GaScTe₂Zr₅ (space group Amm2) was studied in PBE (remark: doubtful: it includes the strain energy of another functional's geometry), where its mixing energy relative to Sc₆GaTe₂ and Zr₆GaTe₂ in the P6̄2m structure equals -17.62 meV per atom. HfSe₃TeZr (space group Pm) was studied in LDA (remark: doubtful), where its DOS within ~0.2 eV of EF equals 0.156 states/eV per atom. The (11-20) surface of Li2TaNbO6 (space group R-3) (7.8 Å film) was studied in HSE06@PBE, where its calculated energy gap equals 4.61 eV. The neutral point defect P_In in ordered Al₀.₂₅In₀.₇₅P (space group P4̄3m) (32-atom supercell, elemental reference states) was studied in PBEsol (remark: doubtful: it includes the strain energy of another functional's geometry), where its energy of formation equals 2.32 eV. AgLi₂Pd(110) (space group Fm3̄m) (6.3-Å-thick slab) was studied in LDA, where its E_surf equals 1.06 J m-2. Within r²SCAN, the neutral point defect V_Ga in Al₂As₂GaP (space group P3m1) (24-atom supercell, elemental reference states) (remark: doubtful: it includes the strain energy of another functional's geometry) is found to have an energy of formation of 3.97 eV. Within PET-OMat-S (machine-learned potential), the neutral point defect Rh_Pt in PtRh (space group R3̄m) (Rh-rich case, periodic cell with 32 atoms) is found to have an energy of formation of -0.09 eV. Within PBE, Al₂CS(112̄0) (space group R3̄m) (8.0-Å-thick slab) (remark: doubtful) is found to have a DOS within ~0.2 eV of EF of 0.069 states/eV per atom. Within WC, C₃Hf₂Zr₂ (space group R3m) is found to have a DOS within ~0.4 eV of EF of 0.369 states/eV per atom. AlGa₃N₂P₂ (space group Cm) was studied in LDA (remark: doubtful: it includes the strain energy of another functional's geometry), where its ΔHf equals -0.54 eV atom⁻¹. The point defect As_S (site 3 of 3) in Hf₂S₃Se₃Zr (space group P3m1) (site fraction 1/12) was studied in PBE+D3(BJ), where its calculated HOMO-LUMO energy gap ΔEHL equals 0.000 eV. Within PBEsol, the neutral point defect V_C in CNb₂S MAX phase (space group P6₃/mmc) (supercell of 32 atoms) is found to have a mean outward relaxation of the nearest neighbours around the defect of -0.029 Å and a maximum host-atom displacement Δr_max of 0.057 Å. ordered ZrSi₀.₅Ge₀.₅ (space group Pmn2₁) was studied in PET-MAD-S 1.6 (machine-learned potential), where its modulus of rigidity (Hill average) equals 76.96 GPa and its Hill-averaged Young's modulus equals 190.7 GPa. HfMg(112̄0) (space group P6̄m2) (6.1-Å-thick slab) was studied in PBE, where its avg. NN distance rNN equals 2.932 Å, its z_max − z_min of the slab's atomic positions equals 4.697 Å and its min. internuclear distance equals 2.834 Å. Within PBEsol, the point defect C_N (next to 4 Si) in ordered Ge₀.₅Si₂.₅N₄ (space group R3̄m) (6.25% C-doped) (remark: doubtful) is found to have a net μ_spin per cell of 0.120 Bohr magnetons and a maximum local spin moment of 0.064 Bohr magnetons. A freestanding sheet of O₂PbSn (space group P2₁/m) (2 ML) was studied in LDA, where its electron affinity χ equals 3.03 eV. HfMoSi(100) (space group Pnma) (13.8-Å-thick slab) was studied in PBE, where its DOS within ~0.2 eV of EF equals 0.530 states/eV per atom. Within HSE06@PBE, a freestanding sheet of ordered InSe₀.₅S₀.₅ (space group P6₃mc) (2 ML) is found to have a calculated minimum vertical band gap of 1.914 eV. Within PBE, Ir substituting for Ni in TiNiSn (space group I-4m2) (under +0.75% of biaxial strain in the (001) plane, 1 in 8) is found to have a ΔE_sub of -0.01 eV. Within PET-OMat-S (machine-learned potential), C₄Hf₂MoTi (space group C2/m) (remark: without LO-TO splitting) is found to have a top zone-centre optical mode of 697 cm⁻¹. PtSeTe (space group P3m1) was studied in PBE+D3(BJ), where its DOS within ~0.4 eV of EF equals 0.333 states/eV per atom. A freestanding sheet of InTe (space group R3m) (1 layer thick) was studied in HSE06, where its electron affinity χ equals 3.53 eV. A freestanding sheet of ordered MoS₁.₅Se₀.₅ (space group Cm) (2 ML) was studied in r2SCAN+D3(BJ) (remark: doubtful), where its electron affinity χ equals 4.04 eV. CaMgTe₂(112̄0) (space group P3m1) (4.7-Å-thick slab) was studied in PBE, where its IP equals 4.90 eV. The (001) surface of GeSiO4 (space group P21/c) (7.0 Å film) was studied in HSE06@PBE, where its calculated energy gap equals 4.83 eV. Within PBE, the neutral point defect V_Ga (site 2 of 2) in AlGa₂O₆Sc (space group Cm) (supercell of 30 atoms) is found to have a mean outward relaxation of the nearest neighbours around the defect of 0.153 Å and a maximum host-atom displacement Δr_max of 0.321 Å. Within PBE+D3(BJ), a sheet of Ge2AsP is found to have a calculated largest gap near EF of 1.643 eV and a calculated HOMO-LUMO energy gap ΔEHL of 1.643 eV. Within HSE06@PBE, HgMgSeTe(112̄0) (space group R3m) (6.7-Å-thick slab) is found to have a calculated minimum vertical band gap of 2.150 eV. When O3SrTi (I4/mcm) is measured, the band gap is 3.25 eV (perovskite, single crystal, 8 K, time-gated photoluminescence). Within PBEsol, tetragonal O₃SrTi is found to have a calculated energy gap of 1.88 eV. In₄Mn₃Ni₈Re (space group Pm3̄m) was studied in PBE, where its total magnetic moment per atom equals 0.78 μB/atom. Within PBEsol, O₄TiV(010) (space group Cmmm) (13.2-Å-thick slab) (remark: doubtful: it includes the strain energy of another functional's geometry) is found to have an E_surf of 0.53 J m-2. Within PBE, the neutral point defect V_B in B₂K₃Nb₃O₁₂ (space group P6̄2m) (40-atom supercell, elemental reference states) is found to have an energy of formation of 10.35 eV.